DFT results

At the RPBE level, Ge3Si [P-3m1] shows an average volume per atom of 23.6 Å³/atom. According to DFT-r2SCAN, MgTi [#221] has an average volume per atom of 18.7 Å³/atom. At the DFT-PBEsol level, CdZnO2 [P-4m2] (+0.5% biaxial strain in the (100) plane) shows an average volume per atom of 13.9 Å³/atom. According to PET-OMat-S (machine-learned potential), GeSi$_2$O$_6$ [#21] (+0.5% isotropic strain within the (001) plane) has an average volume per atom of 14.9 Å³/atom. At the DFT-PBE level, PbEuS$_2$ [#166] (-3% isotropic strain within the (0001) plane) shows an average volume per atom of 25.6 Å³/atom. At the PET-MAD-S 1.6+D3(BJ) (machine-learned potential) level, 3R-MoS2 [R3m] (at 4 GPa) shows an average volume per atom of 16.6 Å³/atom. When MoS2 (R3m) at ambient pressure is measured, the volume is 17.73 Å³/atom (diffraction). According to BLYP, L12 Co$_3$Ta (+1.5% isotropic strain within the (110) plane) has an average volume per atom of 12.8 Å³/atom. In the lab, unstrained Co3Ta (Pm-3m) shows a volume of 12.36 Å³/atom (diffraction). According to DFT-PBEsol, AlCuCo [#216] has an average volume per atom of 13.6 Å³/atom. At the DFT-PBE level, HfW2TiO8 [Cmm2] (+0.75% biaxial strain in the (001) plane) shows an average volume per atom of 11.7 Å³/atom. At the PET-OMat-S (machine-learned potential) level, Zn2SSe [P3m1] (-1% biaxial strain in the (0001) plane) shows an average volume per atom of 21.6 Å³/atom. At the DFT-PBE level, hexagonal molybdenum phosphide (+1.2% isotropic strain within the (0001) plane) shows an average volume per atom of 14.8 Å³/atom. In experiments on unstrained MoP (P-6m2), the volume is 14.35 Å³/atom (diffraction). According to DFT-PBE, Ni$_3$MgB$_2$ [#181] has an average volume per atom of 10.0 Å³/atom. At the DFT-PBEsol level, In$_2$SbF [#129] shows an average volume per atom of 23.8 Å³/atom. According to PET-OMat-S (machine-learned potential), Ge2Si3 [R3m] has an average volume per atom of 21.6 Å³/atom. At the DFT-PBE level, AgMgP [#62] (-1.5% isotropic strain within the (001) plane) shows an average volume per atom of 17.5 Å³/atom. At the CHGNet 0.3.0 (machine-learned potential) level, Ag$_3$Sb [#59] (+2% isotropic strain within the (010) plane) shows an average volume per atom of 20.2 Å³/atom. As measured, unstrained Ag3Sb (Pmmn) has a volume of 19.03 Å³/atom (diffraction).